According to SevenNet-l3i5 (machine-learned potential), PtAg4 (Immm) (remark: without LO-TO splitting) has a top zone-centre optical mode of 148 1/cm.

According to MACE-MPA-0 (machine-learned potential), Ta3Se8 (R-3) (remark: without LO-TO splitting) has a top zone-centre optical mode of 225 1/cm.

At the PET-OMat-S (machine-learned potential) level, SrSnPCl (R3m) (remark: doubtful: it relaxed to a cell whose proportions differ from the given one's by over 8%; without LO-TO splitting) shows a top zone-centre optical mode of 273 1/cm.

According to SevenNet-0 (machine-learned potential), ordered In0.75Ga0.25Sb (P-43m) (remark: without LO-TO splitting) has a top zone-centre optical mode of 163 1/cm.

According to CHGNet 0.3.0+D3(BJ) (machine-learned potential), MgAgP (Pnma) ((001)-plane biaxial strain: -1.5%) (remark: without LO-TO splitting) has a top zone-centre optical mode of 302 1/cm.

According to r2SCAN+D3(BJ)-ATM, InAl2P2N (P3m1) (remark: without LO-TO splitting) has a top zone-centre optical mode of 548 1/cm.

At the DFT-PBE level, BaHg (Pm-3m) (+2% biaxial strain in (001), no Poisson relaxation) (remark: without LO-TO splitting) shows a top zone-centre optical mode of 61 1/cm.

At the PET-OMat-S (machine-learned potential) level, Mn3Fe3Ga2 (C2/m) (remark: without LO-TO splitting) shows a top zone-centre optical mode of 275 1/cm.

According to DFT (LDA), ordered In0.5Sc0.5N (P3m1) (remark: without LO-TO splitting) has a top zone-centre optical mode of 631 1/cm.

According to DFT-PBE, MoSiC2 (P3m1) ((0001)-plane biaxial strain: +1.6%) (remark: without LO-TO splitting) has a top zone-centre optical mode of 737 1/cm.

According to DFT (LDA), ordered Sn0.125Ge0.125Si0.75 (R3m) (under 1 GPa pressure) (remark: without LO-TO splitting) has a top zone-centre optical mode of 492 1/cm.

As measured, WSi2 (I4/mmm) has a highest zone-centre phonon of 450 cm⁻¹ (film, Raman scattering). At the PET-MAD-S 1.6 (machine-learned potential) level, tetragonal tungsten disilicide (remark: without LO-TO splitting) shows a top zone-centre optical mode of 447 1/cm.